How well do first-principles methods describe Rb2PdF6 (Fm-3m)?

### Lattice constant a
| source | value | notes |
|---|---|---|
| lab | 8.57 Å | diffraction |
| HSE06 | 8.719 Å | calculated |
| PBEsol | 8.559 Å | calculated |
| r²SCAN | 8.515 Å | calculated |

### Volume
| source | value | notes |
|---|---|---|
| lab | 17.48 Å³/atom | diffraction |
| rev-vdW-DF2 | 17.6 Å³/atom | calculated |
| PBEsol | 17.42 Å³/atom | calculated |
| r2SCAN+rVV10 | 16.53 Å³/atom | calculated |
| SevenNet-l3i5 (machine-learned potential) | 18.67 Å³/atom | calculated |
| LDA | 15.14 Å³/atom | calculated |
| HSE06 | 18.41 Å³/atom | calculated |
| SevenNet-l3i5+D3(BJ) (machine-learned potential) | 17.62 Å³/atom | calculated |
| PET-MAD-S 1.6 (machine-learned potential) | 17.22 Å³/atom | calculated |
| r²SCAN | 17.29 Å³/atom | calculated |
| r2SCAN+D3(BJ)-ATM | 16.92 Å³/atom | calculated |
| SevenNet-0+D3(BJ) (machine-learned potential) | 17.61 Å³/atom | calculated |